First-principles data

Formula	Space group	Case	Theory	Remark	Volume [Å³/atom]	experiment
ordered Ga0.5Al0.5Sb	R3m, No. 160	-	GGA-PBEsol	-	29	-
CdZnSe2	P3m1	-	Stillinger-Weber (force field)	-	25	-
FePt2Ni	P4/mmm, No. 123	-	GGA-PBE	-	14	-
Sr2Lu2MnO6	Cmce, No. 64	-	PBE+U	-	16	-
HfSiC2	P3m1, No. 156	-	MACE-MPA-0 (machine-learned potential)	doubtful: it relaxed to a cell whose proportions differ from the given one's by over 8%	13	-
WSnMo2Te8	P3m1	-	DFT-LDA	-	25	-
MoAsBr	R3m	at 0.5 GPa	DFT-LDA	-	19	-
TiVO4	I-4m2, No. 119	+2.25% biaxial strain in the (110) plane	GGA-PBEsol	-	11	-
Lu2Pd2Pb	P4/mbm, No. 127	-	WC	-	21	volume = 21.07 Å³/atom (diffraction)
ordered Cd0.5Zn0.5Se0.5Te0.25S0.25	P3m1, No. 156	-	GGA-PBEsol	-	26	-
Zr5CN4	C2/m, No. 12	+1% biaxial strain in the (001) plane	GGA-PBE	-	13	-
SrV7O12	R-3, No. 148	-	PBE+U	-	11	-
SnSeS	P1, No. 1	-	DFT-LDA	-	23	-
Sc5In2N7	Immm	-0.8% uniaxial strain along [100]	PET-OMAD-S (machine-learned potential)	-	11	-
LuAP	R32, No. 155	-	GGA-PBE	-	11	-
ordered In0.5Ga0.25Al0.25N	R3m, No. 160	-	GFN1-xTB (tight binding)	-	15	-
CSi5	P-6m2, No. 187	+1% biaxial strain in the (0001) plane	SevenNet-0 (machine-learned potential)	-	17	-
tantalum mononitride	P63mc, No. 186	-	GGA-PBE	-	13	TaN (P6/mmm): volume = 11.31 Å³/atom (diffraction)
Cs4HFBr2	Cmmm, No. 65	-1.2% biaxial strain in the (010) plane	CHGNet 0.3.0+D3(BJ) (machine-learned potential)	-	36	-
Cd2Zn3S5	R3m	-	PET-OMat-S+D3(BJ) (machine-learned potential)	-	22	-
hafnium germanate	Cmmm, No. 65	-	GGA-PBE	-	11	HfGeO4 (I41/a): volume = 10.34 Å³/atom (diffraction)
ruthenium metal	-	-	r2SCAN meta-GGA	-	14	volume = 13.57 Å³/atom (diffraction)
Ta2NbVO10	Pm, No. 6	-0.8% biaxial strain in the (001) plane	PET-OMat-S (machine-learned potential)	-	14	-
BaFCl	F-43m	at 2 GPa	PBE+D3	-	26	BaFCl (P4/nmm) at ambient pressure: volume = 23.56 Å³/atom (diffraction)